Calculated properties

Compound & Space group & Case & Functional & Remark & Result & lab value \\
\hline
VH$_{4}$O$_{2}$Br$_{2}$ & C2/m, #12 & - & rMS-RPBEl & not the ground state & heat of formation -0.93 eV/atom & - \\
Cd4ZnS4Se & R3m & +1.2% biaxial strain in the (0001) plane & r2SCAN+D3(BJ) & - & theoretical energy gap 1.50 eV & - \\
anti-CdI2-type Ti2O & P-3m1 & - & SevenNet-l3i5 (machine-learned potential) & - & atomic volume 12.3 Å3/atom & - \\
K$_{2}$S$_{2}$O$_{5}$ & P2$_{1}$/m, #11 & -0.75% (001) biaxial strain & DFT-HSE06 & - & theoretical energy gap 4.89 eV & - \\
ZnIr$_{2}$V & P4/mmm, #123 & -2% (001) biaxial strain & DFT-PBEsol & - & atomic volume 13.4 Å3/atom & - \\
TlPbRbBr$_{6}$ & P312, #149 & +1.5% (11$\bar{2}$0) biaxial strain, out-of-plane dimension fixed & DFT-r2SCAN & - & average nearest-neighbor distance 2.894 Å; minimum distance from Tl to its nearest neighbors 2.784 Å; distance from Tl to its farthest first-shell neighbor 2.788 Å & - \\
LaNiCu2 & R3m & - & PET-OMat-S (machine-learned potential) & - & atomic volume 18.2 Å3/atom & - \\
PbSr$_{2}$ & Fm$\bar{3}$m, #225 & - & DFT-r2SCAN & doubtful & CBM effective mass 0.51 mₑ & - \\
Al$_{3}$PAsSb & C222$_{1}$, #20 & - & DFT-r2SCAN & doubtful & CBM effective mass 0.31 mₑ & - \\
ordered Ba$_{0.75}$Sr$_{0.25}$ & P$\bar{6}$m2, #187 & - & DFT-r2SCAN & - & theoretical energy gap 0.00 eV & - \\
ordered HgS$_{0.2}$Se$_{0.8}$ & I$\bar{4}$m2, #119 & - & Stillinger-Weber (force field) & - & B$_{0}$ 55 GPa & - \\
TiCd$_{2}$O$_{4}$ & C2/m, #12 & - & MACE-MPA-0+D3(BJ) (machine-learned potential) & - & heat of formation -2.01 eV/atom & - \\
CdPt$_{4}$Ba & F$\bar{4}$3m, #216 & -2% (001) biaxial strain & DFT-PBEsol & without LO-TO splitting & highest optical phonon frequency at Γ 218 1/cm & - \\
Au$_{3}$K$_{2}$CsBr$_{6}$ & C2/m, #12 & - & DFT-HSE06 & - & theoretical E$_{g}$^dir 4.516 eV & - \\
VNbTi$_{4}$Si$_{4}$ & P4/m, #83 & - & AM05 & - & atomic volume 14.6 Å3/atom & - \\
TiBaSe$_{3}$ & P4mm, #99 & - & DFT-r2SCAN & - & DOS near E$_{F}$ (about ±0.2 eV) 0.135 states/eV per atom & - \\
LaO$_{2}$ & C2/m, #12 & - & DFT (LDA) & - & atomic volume 14.9 Å3/atom & - \\
GeSiCSn & Cc, #9 & at 5 GPa & DFT-HSE06 & - & lowest Γ-point phonon frequency excluding acoustic modes (imaginary reported as negative) 100.3 1/cm & - \\
CsCl-type PdCa & Pm$\bar{3}$m, #221 & - & DFT (LDA) & - & DOS near E$_{F}$ (about ±0.2 eV) 0.392 states/eV per atom & - \\
CaSnC4N4S4 & C2 & on the lattice of CaPbC4N4S4 & DFT-HSE06 & doubtful: two programs disagree under PBEsol & average of the 8 shortest interatomic distances from the Sn site 2.985 Å & - \\
Mo3As2P & P-62c & - & HISS & - & atomic volume 15.0 Å3/atom & - \\
RbLi5Bi2 & P3m1 & - & SG4 & - & B$_{0}$ 17 GPa & - \\
ordered Cs$_{0.5}$K$_{0.5}$HBr$_{2}$ & I422, #97 & - & OFR2 & - & theoretical E$_{g}$^dir 4.763 eV & - \\
AlBN2 & Pm & - & HSE03 & - & theoretical energy gap 2.39 eV & - \\
Ti3O & R-3c & - & PET-MAD-S 1.6 (machine-learned potential) & without LO-TO splitting & highest optical phonon frequency at Γ 521 1/cm & - \\
Zn3S2Se & I-4m2 & -1% biaxial strain in the (100) plane & DFT-r2SCAN & - & theoretical E$_{g}$^dir 2.331 eV & - \\
Fr$_{3}$OBr & P6$_{3}$/mmc, #194 & - & DFT-PBEsol & doubtful & direction-averaged hole mass m$_{h}$ (harmonic mean) 1.554 mₑ & - \\
AlAgSe$_{2}$ & P$\bar{4}$m2, #115 & - & ωB97X & - & theoretical energy gap 6.29 eV & AlAgSe2 (I-42d): band gap = 2.55 eV \\
SnTiBa$_{2}$S$_{6}$ & Fm$\bar{3}$m, #225 & - & DFT-r2SCAN & - & heat of formation -1.52 eV/atom & - \\
GaPd$_{2}$La & R$\bar{3}$m, #166 & - & r2SCAN-L & - & DOS near E$_{F}$ (about ±0.2 eV) 0.565 states/eV per atom; mean Fermi velocity ⟨v$_{F}$⟩ 5.338 10⁵ m/s & - \\
BaGeP$_{2}$ & I$\bar{4}$2d, #122 & - & SevenNet-0 (machine-learned potential) & - & Voigt–Reuss–Hill shear modulus 11.26 GPa; polycrystalline Young's modulus (Hill) 31.18 GPa; stiffness matrix element C11 90.42 GPa; stiffness matrix element C12 54.61 GPa; stiffness matrix element C13 32.74 GPa; stiffness matrix element C33 40.22 GPa & - \\
PbMnTi & P6$_{3}$/mmc, #194 & - & MACE-MPA-0 (machine-learned potential) & - & Voigt–Reuss–Hill shear modulus 35.49 GPa; polycrystalline Young's modulus (Hill) 93.61 GPa; stiffness matrix element C11 131.8 GPa; stiffness matrix element C12 84.00 GPa; stiffness matrix element C13 41.84 GPa; stiffness matrix element C33 176.1 GPa & - \\